Computed values

1. NbZrGe₂As₂ (space group P4mm): DFT-HSE06 mean density of states in a window of roughly ±0.2 eV centred on E_F 0.209 states/eV per atom, Hill shear modulus 57.23 GPa, Hill Young's modulus E_H 150.8 GPa, elastic tensor component C11 251.7 GPa, elastic tensor component C12 88.22 GPa, elastic tensor component C13 64.63 GPa
2. δ-WC, under uniaxial strain of +2.4% in the [0001] direction: DFT-HSE06 wavenumber of the lowest-lying optical phonon at the Brillouin zone centre (negative if imaginary) 532.7 cm⁻¹
3. BeMg3SeTe3 (space group P3m1): AK13 electron effective mass 0.33 m0
4. 8H-SiC (space group P63mc): DFT-r2SCAN (remark: without LO-TO splitting) maximum zone-center phonon frequency (no LO-TO splitting) 965 cm⁻¹; vs experimental value: SiC (3-layer polytype, F-43m): highest zone-centre phonon = 795 cm⁻¹ (Raman)
5. MgCd2ZnSO3 (space group Pm): DFT-PBEsol (remark: without LO-TO splitting) maximum zone-center phonon frequency (no LO-TO splitting) 519 cm⁻¹
6. zinc-blende GaSb (space group F-43m): PBEsol+SOC calculated E_g 0.0 eV; vs experimental value: band gap = 0.7 eV (ZnS type, 298 K)
7. TiNbMoCu intermetallic (space group F4̄3m): BEEF-vdW mean density of states in a window of roughly ±0.2 eV centred on E_F 1.025 states/eV per atom, average electron speed at the Fermi level 3.300 10⁵ m/s
8. Ti6GaO (space group R-3): DFT-PBEsol K_0 140 GPa
9. C40 VSi₂, under uniaxial strain of -2.4% in the [112̄0] direction: CHGNet 0.3.0 (machine-learned potential) wavenumber of the lowest-lying optical phonon at the Brillouin zone centre (negative if imaginary) 75.96 cm⁻¹
10. ordered In₀.₅Sc₀.₅N (space group I4̄2d): DFT-HSE06 calculated E_g 2.9 eV
11. LuPb intermetallic (space group Cmcm), in the unit cell of ScPb: DFT-r2SCAN wavenumber of the lowest-lying optical phonon at the Brillouin zone centre (negative if imaginary) 39.52 cm⁻¹
12. ZnCd₂C₃N₆ (space group C2/m), biaxially strained by +2% in the (010) plane, cell otherwise fixed: r2SCAN+D3(BJ)-ATM calculated direct band gap 2.743 eV
13. ordered In₀.₇₅Ga₀.₂₅P₀.₅Sb₀.₅ (space group Cm): DFT-HSE06 atomic volume 29 Å³ per atom
14. ZrCu₂Ni₂Ga intermetallic (space group Imm2): DFT-r2SCAN wavenumber of the lowest-lying optical phonon at the Brillouin zone centre (negative if imaginary) 74.15 cm⁻¹
15. beta-Ga₂Se₃ (space group Cc): DFT-r2SCAN avg. 1NN shell distance (Se site) 2.430 angstrom
16. cesium silver chloride (Cs₂AgCl) (space group R3m): DFT-PBEsol static ε_r 7